First-principles data

- MgZrCl<sub>6</sub> in P-31c: a hybrid's calculation of manganese's light (HSE06 ΔSCF on r2SCAN+U's structure, scaled to measurement) energy of Mn²⁺'s emission 1.89 eV
- LiIn<sub>2</sub>AsTeSe in P-4m2: r2SCAN+rVV10 bulk modulus 39 GPa
- Ni<sub>3</sub>Pt<sub>5</sub> in Im-3m: r²SCAN density 17.27 g/cm³, energy above competing phases 82 meV/atom, cohesive energy 5.34 eV/atom, states at Fermi level 1.18 per eV per atom
- SrMn<sub>4</sub>(PO<sub>4</sub>)<sub>6</sub> in R-3: r2SCAN+U shear modulus 63 GPa, Young's modulus 149 GPa
- scheelite-type BaMoO4 in I41/a: an optimally tuned hybrid (PBE-based) tuned share of exact exchange at short range 26.0 %, spread of the Wannier function that it's tuned on 3.72 Å²
- Mn<sub>2</sub>Cu<sub>2</sub>In<sub>3</sub> in Pnma: r²SCAN formation energy 0.03 eV/atom
- NaSrCaNF<sub>2</sub> in P3m1: derived from HSE06, and from the study of doping limits (r2SCAN, against HSE06's band edges) span between the two doping limits 1.08 eV
- TaMnCo<sub>2</sub> in Fm-3m, (211) surface: r²SCAN surface energy 3.02 J/m2
- Y2Ni2O7 in Fd-3m: a learned potential, Reuss's bound at 300 K, on a structure that the potential relaxed and DFT didn't Reuss bulk modulus at 300 K by a learned potential 194.3 GPa
- Na<sub>16</sub>B<sub>8</sub>O<sub>21</sub> in P1: HSE06 formation energy -2.07 eV/atom
- InGaAl2N4 in I-4, No. 82: HSE06 volume 11.7 Å³/atom
- Sn<sub>3</sub>O<sub>2</sub>Br<sub>2</sub> in P2<sub>1</sub>/m: r2SCAN+rVV10 theoretical band gap 0.58 eV
- Hf<sub>3</sub>NbSi<sub>6</sub>As<sub>2</sub> in P-1, (001) surface: the study of adsorption in HSE06+D4 (starting from r2SCAN's structures) adsorption energy of H by HSE06+D4 -0.13 eV, adsorption energy of OH by HSE06+D4 0.44 eV, adsorption energy of H less that of OH by HSE06+D4 -0.57 eV
- Cu5AlS4 in I-4: a fit to the RPA's screening (on r2SCAN's bands) inverse range of the screening 1.23 Å⁻¹
- ThCo<sub>3</sub>Si<sub>2</sub> in P6/mmm, C interstitial: r²SCAN binding energy of one added C atom -1.72 eV, volume that one added C atom takes up 8.4 Å³, change of the cell's net moment with one C atom added 0.76 μB
- La<sub>2</sub>Al<sub>4</sub>O<sub>9</sub> in Pbam: r²SCAN bulk modulus 136 GPa
- lead(II) oxide in C2/c: HSE06 formation energy -1.01 eV/atom [experiment: PbO (litharge, P4/nmm): formation enthalpy = -219 kJ/mol, or -1.135 eV/atom (298 K)]
- CaIrSi in P4/nmm: PBEsol volume 19.3 Å³/atom
- ScAl<sub>2</sub>SiSe<sub>4</sub> in P-3m1: HSE06 formation energy -1.11 eV/atom
- barium cyanamide in R-3m: HSE06 theoretical band gap 2.73 eV
- TlCuS in Cmcm: r2SCAN+rVV10 density 6.81 g/cm³, energy above competing phases 74 meV/atom, cohesive energy 3.47 eV/atom
- Zn2TiON2 in Cmc21, (010) surface: r²SCAN adsorption energy of whole CH4 in r2SCAN -0.56 eV
- calcium silicon nitride in Pca2<sub>1</sub>: HSE06 theoretical least direct gap 4.29 eV, density 3.27 g/cm³, energy above competing phases -63 meV/atom [experiment: CaSiN2 (Pbca): optical gap = 4.5 eV (at an unstated temperature, by diffuse reflectance)]
- Ni<sub>5</sub>Pd in Cmmm: r²SCAN shear modulus 92 GPa, Young's modulus 240 GPa